First-principles data

Task: estimate the r2SCAN+D3(BJ) result for monoclinic C6H3F3 (space group C2/c).
Answer: electron effective mass m* 3.12 m_e

Q: What does LDA give for cubic TiTaMoCo (space group F-43m)?
A: The N(E) within ~0.2 eV of E_F is 0.594 states/eV per atom and the ⟨v_F⟩ is 3.335 10⁵ m/s.

Q: What does PET-OMat-S (machine-learned potential) give for tetragonal MnCo3Pd2Ni2 (space group P-4m2)?
A: The atomic volume is 12.4 Å³ per atom.

As measured, unstrained LaFeO3 (Pnma) has a volume of 12.10 Å³/atom (50 K, diffraction).
Task: estimate the SevenNet-0 (machine-learned potential) result for rhombohedral LaFeO3 (space group R-3c) (+1% uniaxial strain along [11-20]).
Answer: atomic volume 12.6 Å³ per atom

Q: What does HSE06 give for triclinic Ta2V2CrRh (space group P-1)?
A: The N(E) within ~0.4 eV of E_F is 0.464 states/eV per atom.

Q: What does TM give for Zr2S3 (space group C2/m)?
A: The reflectance R at λ = 589 nm is 27.40 %, the index of refraction n for 589 nm light is 1.698, the imaginary refractive index (589 nm) is 1.441, the index of refraction n for 193 nm light is 2.190 and the imaginary refractive index (193 nm) is 1.948.

Q: What does r2SCAN give for orthorhombic Mg2Hf2SbAs (space group Cmcm) (-0.5% biaxial strain in the (001) plane)?
A: The maximum first-shell bond length around magnesium is 3.248 Å and the strain along the (001) plane normal is 0.210 %.

Task: estimate the HSE06 result for tetragonal Cu6MgGe (space group P4/mmm) (remark: doubtful: it relaxed to a cell whose proportions differ from the given one's by over 8%).
Answer: atomic volume 13.1 Å³ per atom

Task: estimate the r2SCAN result for trigonal Sr2AlGaSn2H2 (space group P3m1) (on the lattice of Ba2AlGaSn2H2).
Answer: average distance from each atom to its closest neighbor 2.223 Å and average of the 3 shortest interatomic distances from the Sr site 2.688 Å

Task: estimate the HSE06 result for triclinic InGaAlSb3 (space group P1) (P1 order) (remark: doubtful: it includes the strain energy of another functional's geometry).
Answer: ΔE_f 0.01 eV/atom

In experiments on unstrained Ta3B2 (D5a, tetragonal, P4/mbm), the density is 15.01 g/cm³. In experiments on unstrained Ta3B2 (U3Si2 type, P4/mbm), a = 6.184 Å.
Task: estimate the r2SCAN result for tetragonal Ta3B2 (space group P4/mbm) (-4.5% biaxial strain in the (110) plane).
Answer: unit-cell edge length a 6.152 Å, c-axis lattice parameter 3.145 Å, calculated density 15.80 g/cm^3, average distance from each atom to its closest neighbor 2.203 Å, shortest center-to-vertex distance in the B coordination polyhedron 1.806 Å and maximum first-shell bond length around boron 1.970 Å

Task: estimate the HSE12s result for MnP-type ZrTe (space group Pnma).
Answer: N(E) within ~0.2 eV of E_F 0.312 states/eV per atom

Q: What does PBEsol give for trigonal Ta3Mn8Mg (space group P3m1) (on the lattice of Ta3Mn8Zn)?
A: The N(E) within ~0.4 eV of E_F is 1.178 states/eV per atom, the DOS spin polarization near E_F is 1.39 % and the largest atomic spin magnetic moment is 0.484 μB.

Q: What does MACE-MPA-0 (machine-learned potential) give for monoclinic Mg2HgZnSe3S (space group Cm) (at 4.5 GPa)?
A: The atomic volume is 24.2 Å³ per atom.

Q: What does r2SCAN give for TlPbI2Br (space group Pmmm) (at 2 GPa) (remark: doubtful)?
A: The electron effective mass m* is 0.54 m_e.

In experiments on Bi2S3 (Pnma) at ambient pressure, the volume is 25.35 Å³/atom (diffraction).
Task: estimate the rev-vdW-DF2 result for bismuthinite (Bi2S3) (space group Pnma) (at 6 GPa).
Answer: atomic volume 22.4 Å³ per atom

Q: What does SevenNet-0+D3(BJ) (machine-learned potential) give for rhombohedral NaLaZr2O6 (space group R3)?
A: The lowest optical phonon frequency at Γ (imaginary shown as negative) is 104.1 cm^-1.

Q: What does LDA give for Na2ZrSO6 (space group R-3) (remark: doubtful: it includes the strain energy of another functional's geometry)?
A: The ΔE_f is -2.26 eV/atom.

Task: estimate the MS-PBEl result for trigonal CrTiSiC3 (space group P3m1) (on the lattice of WTiSiC3).
Answer: magnetization M 0.33 μ_B/atom

Q: What does r2SCAN give for alpha-Bi2O3 (space group P21/c) (+4.5% biaxial strain in the (001) plane, other dimensions held)?
A: The strain energy per atom is 21.09 meV atom⁻¹ and the mean in-plane normal stress in the tension-positive convention is 4.129 GPa.

Q: What does PBEsol+SOC give for rhombohedral Sr2CoGe (space group R3m) (-1% uniaxial strain along [0001])?
A: The N(E) within ~0.2 eV of E_F is 1.035 states/eV per atom, the strain energy per atom is 0.365 meV atom⁻¹ and the uniaxial normal stress (compression negative) is -0.377 GPa.

Q: What does vdW-DF-cx give for rhombohedral NbSiC2 (space group R3m) (on the lattice of TiSiC2)?
A: The N(E) within ~0.2 eV of E_F is 0.430 states/eV per atom and the ⟨v_F⟩ is 3.539 10⁵ m/s.

Q: What does PBEsol give for tetragonal Mo3P2 (space group P4/mbm) (remark: doubtful: the cell is unstable against strain in DFT)?
A: The c11 is 203.3 GPa, the c12 is 357.2 GPa, the c13 is 200.3 GPa, the c33 is 332.0 GPa and the c44 is 130.1 GPa.

Task: estimate the r2SCAN+D3(BJ) result for orthorhombic Mo2SSe3 (space group Pmm2).
Answer: atomic volume 19.8 Å³ per atom

Task: estimate the HSE03 result for monoclinic HgPbSSe (space group P2/m) (at 4.5 GPa).
Answer: computed band-gap energy 0.00 eV

Q: What does LDA give for MgCu2SiS2Se2 (space group C2)?
A: The electron effective mass m* is 0.18 m_e.

Task: estimate the N12 result for rhombohedral Nb4GaC2 (space group R-3m).
Answer: N(E) within ~0.2 eV of E_F 0.424 states/eV per atom

Q: What does GLLB-SC give for monoclinic In2Al3N5 (space group C2/m)?
A: The electron effective mass m* is 0.25 m_e.

Q: What does rVV10 give for triclinic C18H12N2Se2 (space group P-1) (remark: doubtful)?
A: The unit-cell edge length a is 3.655 Å.

Measurements on Co (P63/mmc) find an ordered moment of 1.72 μB (for Co, 0 K, neutron diffraction).
Q: What does LDA give for hcp Co (space group P63/mmc)?
A: The N(E) within ~0.2 eV of E_F is 0.866 states/eV per atom, the ⟨v_F⟩ is 3.787 10⁵ m/s, the DOS spin polarization near E_F is -65.42 % and the largest atomic spin magnetic moment is 1.637 μB.

Q: What does LDA+SOC give for 1T-TiSe2 (space group P-3m1) (at 0.5 GPa)?
A: The N(E) within ~0.2 eV of E_F is 0.343 states/eV per atom and the ⟨v_F⟩ is 3.633 10⁵ m/s.

Q: What does HSEsol give for C10H14N4NiO10 (space group P-1) (at 2 GPa)?
A: The computed band-gap energy is 3.88 eV.